First-principles data

compound; symmetry; system; theory; remark; highest phonon wavenumber at q = 0 (without LO–TO splitting) [cm-1]; experiment
alpha-quartz SiO2; P3221; +1% biaxial strain in the (0001) plane; PBEsol; without LO-TO splitting; 1143; unstrained SiO2 (P3221): highest zone-centre phonon = 1157 cm⁻¹ (1.5 K, infrared reflectivity fit)
CdZn3SeTe3; Pmm2; -; PBEsol; without LO-TO splitting; 203; -
ScCu2GaO4; P-3m1; uniaxial strain ε = -0.8% along [0001]; PBEsol; without LO-TO splitting; 758; -
ordered Zn0.5Hg0.5S; P-4m2; -; SevenNet-0 (machine-learned potential); without LO-TO splitting; 275; -
CuPt-ordered In0.5Ga0.5Sb; -; -; PBE+D3(BJ); without LO-TO splitting; 213; -
Nb2GeC; P3m1; -; SevenNet-l3i5 (machine-learned potential); without LO-TO splitting; 741; -
ordered Sn0.0625Ge0.0625Si0.875; P-42m; -; PBE; without LO-TO splitting; 483; -
ordered PbS0.5Se0.5; R-3m; +0.75% equibiaxial strain in (0001); PBE; without LO-TO splitting; 180; -
ordered Ga0.5Al0.5N; P3m1; -; r2SCAN+D4; without LO-TO splitting; 728; -
MgTlH3; Pm-3m; +3% equibiaxial strain in (110); PBE; without LO-TO splitting; 1071; -
Nb3V3SnGe; Pmm2; -; PET-OMat-S (machine-learned potential); without LO-TO splitting; 249; -
2H-Ge; -; uniaxial strain ε = +2% along [11-20]; PET-OMAD-S (machine-learned potential); without LO-TO splitting; 280; unstrained Ge (4-layer polytype, P63/mmc): highest zone-centre phonon = 299 cm⁻¹ (powder, Raman)